{"formula": "ordered Ga0.25Al0.75Sb0.75As0.25", "sg": "Pmm2", "case": "+0.75% biaxial strain in the (100) plane", "xc": "SevenNet-l3i5 (machine-learned potential)", "lowest optical phonon at the zone centre (negative if imaginary) [cm⁻¹]": 57.27}
{"formula": "ordered Cd0.25Zn0.5Hg0.25Se0.25Te0.75", "sg": "Cm", "case": "-1% biaxial strain in the (001) plane", "xc": "r2SCAN+D3(BJ)", "volume [Å³/atom]": 29}
{"formula": "AlYN2", "sg": "P3m1", "case": "+3% uniaxial strain along [1-100], other dimensions held", "xc": "hybrid DFT (HSE06)", "computed smallest direct gap [eV]": 3.333}
{"formula": "K2CoF2Br2", "sg": "C2/m", "xc": "BEEF-vdW", "volume [Å³/atom]": 24}
{"formula": "BaSr3I4Br4", "sg": "Pm", "xc": "rev-vdW-DF2", "electron effective mass [m_e]": 0.49}
{"formula": "ordered YClI0.5Br1.5", "sg": "P1", "xc": "rVV10", "bulk modulus [GPa]": 12}
{"formula": "Cs2CuAuO4", "sg": "Amm2", "xc": "DFT (PBEsol)", "bulk modulus [GPa]": 32}
{"formula": "Hf4RhIn", "sg": "P4/mmm", "case": "-2.4% biaxial strain in the (001) plane", "xc": "PET-OMAD-S (machine-learned potential)", "volume [Å³/atom]": 20}
{"formula": "zinc-blende AlP", "measured": "a = 5.451 Å (sphalerite, 298 K), density = 2.401 g/cm³ (zincblende)", "xc": "DFT (r2SCAN)", "lattice constant a [Å]": 5.479, "density [g/cm³]": 2.341, "mean distance to the nearest neighbour [Å]": 2.372, "shortest distance from P to its first shell of neighbours [Å]": 2.372, "longest distance from P to its first shell of neighbours [Å]": 2.372}
{"formula": "AgNi2In", "sg": "P63/mmc", "xc": "HSE12", "density of states within about 0.2 eV of the Fermi level [states/eV per atom]": 0.328}
{"formula": "LuMg3", "sg": "Fm-3m", "xc": "LDA+U", "lowest optical phonon at the zone centre (negative if imaginary) [cm⁻¹]": 159.8}
{"formula": "CuCdCa4O6", "sg": "C2/m", "xc": "AM05+U", "remark": "doubtful: it includes the strain energy of another functional's geometry", "energy of mixing from Ca2CuO3 and Ca2CdO3 in the Immm structure [meV/atom]": -1.057}
{"formula": "chalcopyrite CuGaSe2", "sg": "I-42d", "measured": "volume = 21.76 Å³/atom (293 K, diffraction)", "xc": "PET-OMat-S (machine-learned potential)", "volume [Å³/atom]": 23}
{"formula": "HfSi3CGe3", "sg": "Pmm2", "xc": "MACE-MPA-0 (machine-learned potential)", "remark": "without LO-TO splitting", "highest zone-center phonon [cm-1]": 575}
{"formula": "Mg2SiTe2Se2", "sg": "Fmm2", "xc": "r2SCAN+D4", "mean electronic relative permittivity": 5.265, "long-wavelength refractive index (mean over directions)": 2.295}
{"formula": "Nb2CrZn", "sg": "P4/mmm", "xc": "DFT (PBEsol)", "remark": "doubtful", "mean Fermi velocity [10⁵ m/s]": 3.429}
{"formula": "HfLi2BaSe3S", "sg": "Cm", "xc": "DFT (r2SCAN)", "volume [Å³/atom]": 27}
{"formula": "TiN", "sg": "P-62m", "case": "on the lattice of TiO", "xc": "DFT (r2SCAN)", "density of states within about 0.2 eV of the Fermi level [states/eV per atom]": 0.699}
{"formula": "ordered Cd0.5Zn0.5In2O4", "sg": "R3m", "case": "+1.6% biaxial strain in the (0001) plane, other dimensions held", "xc": "hybrid DFT (HSE06)", "remark": "without LO-TO splitting", "highest zone-center phonon [cm-1]": 615}
{"formula": "LuSc2Ga2N5", "sg": "R-3m", "xc": "hybrid DFT (HSE06)", "computed smallest direct gap [eV]": 2.722}
{"formula": "RbCl2F", "sg": "P4/mmm", "case": "+0.5% uniaxial strain along [100]", "xc": "PET-MAD-S 1.6 (machine-learned potential)", "lowest optical phonon at the zone centre (negative if imaginary) [cm⁻¹]": 64.74}
{"formula": "Pt3NiLa4Si4", "sg": "C2", "case": "at 1.5 GPa", "xc": "hybrid DFT (HSE06)", "density of states within about 0.4 eV of the Fermi level [states/eV per atom]": 0.506}
{"formula": "ZnTe", "sg": "P63/mmc", "measured": "ZnTe (F-43m): volume = 28.08 Å³/atom (diffraction)", "xc": "LDA+SOC", "volume [Å³/atom]": 22}
{"formula": "ordered Mg0.5Zn0.5S0.75Se0.25", "sg": "Pm", "case": "+1.6% uniaxial strain along [010]", "xc": "DFT (r2SCAN)", "volume [Å³/atom]": 22}